compound	space group	system	functional	remark	average volume per atom [Å³/atom]	experimental value
YRu₂Sb₂	I4/mmm, no. 139	-	revTPSS	-	20.6	-
CuNbO₃	C2/m, no. 12	-	DFT-HSE06	-	14.0	volume = 13.54 Å³/atom (diffraction)
platinum(II) sulfide	P4₂/mmc, no. 131	(110) plane strained biaxially by -2.4%	optB86b-vdW	-	18.6	unstrained PtS (P42/mmc): volume = 18.36 Å³/atom (diffraction)
CaTaNbO₆	Cm, no. 8	-	MACE-MPA-0 (machine-learned potential)	-	14.3	-
TiMo2S4Se2	P-3m1	-	rVV10	-	19.6	-
ZnCd₂STe₂	C222, no. 21	-	PET-OMat-S (machine-learned potential)	-	27.2	-
LaInSeS	Pm, no. 6	-	DFT-PBEsol	-	24.5	-
gamma-TiCu	-	-	TM	-	14.0	volume = 14.22 Å³/atom (diffraction)
PdAgC₄N₄	Cmcm, no. 63	-	r2SCAN+D3(BJ)	-	17.5	-
ZnCdAl₂Cl₈	P1, no. 1	-	SevenNet-l3i5+D3(BJ) (machine-learned potential)	-	27.4	-
MnPt₅	Cmmm, no. 65	-	DFT-PBEsol	-	14.7	-
FrRbAg₂Te₂	P3̄m1, no. 164	under 4.5 GPa pressure	TPSS	-	31.8	-
In₃GaAsPSb₂	Cm, no. 8	-	r2SCAN+SOC	-	29.4	-
Ru₂NiCu	R3̄m, no. 166	-	HISS	-	12.3	-
Pt₂Te	P6₃/mmc, no. 194	+3% [11̄00] uniaxial strain	DFT-HSE06	-	19.4	-
ZnHgTe₂	P3m1, no. 156	(112̄0) plane strained biaxially by -1.5%	SevenNet-l3i5 (machine-learned potential)	-	32.7	-
YPd	Cmcm	-	PET-MAD-S 1.6 (machine-learned potential)	-	22.4	-
zinc-blende cobalt mononitride	-	under 6 GPa pressure	DFT-PBEsol	-	9.1	-
Ti₃Co₂Ga₃	P6̄2m, no. 189	-	MACE-MPA-0 (machine-learned potential)	-	14.3	-
sodium diselenide	Cmce, no. 64	-	DFT (LDA)	-	22.2	-
ZrVSi₂O₇	C2, no. 5	-	DFT-r2SCAN	-	11.7	-
SnGeSeTe	R3m, no. 160	under 1 GPa pressure	PET-OMat-S (machine-learned potential)	-	27.5	-
VRuBi	F4̄3m, no. 216	-	r2SCAN+SOC	-	19.2	-
Mg₄STe₃	R3m, no. 160	-	HSEsol	-	30.1	-
2H-silicon carbide	-	-	mBEEF	-	10.2	volume = 10.34 Å³/atom (diffraction)
Mn₂InGe	I4mm, no. 107	-	HSE12s	doubtful: it relaxed to a cell whose proportions differ from the given one's by over 8%	20.5	-
NbPt2	Immm	-	CHGNet 0.3.0 (machine-learned potential)	doubtful: it relaxed to a cell whose proportions differ from the given one's by over 8%	16.3	volume = 15.60 Å³/atom (diffraction)
NaCuC2	P4/mmm	-	vdW-DF3-opt2	-	16.9	-
BaMg4Ga2Si	P4/mmm	-	vdW-DF3-opt1	-	23.4	-
K4SnGeSe2Te2	Pm	-	r2SCAN+rVV10	-	36.7	-
Al₃BN₂P₂	P4̄m2, no. 115	under 4 GPa pressure	optB88-vdW	-	13.0	-
P4Se3O4	Amm2	-	DFT-HSE06	doubtful: it relaxed to a cell whose proportions differ from the given one's by over 8%	23.1	-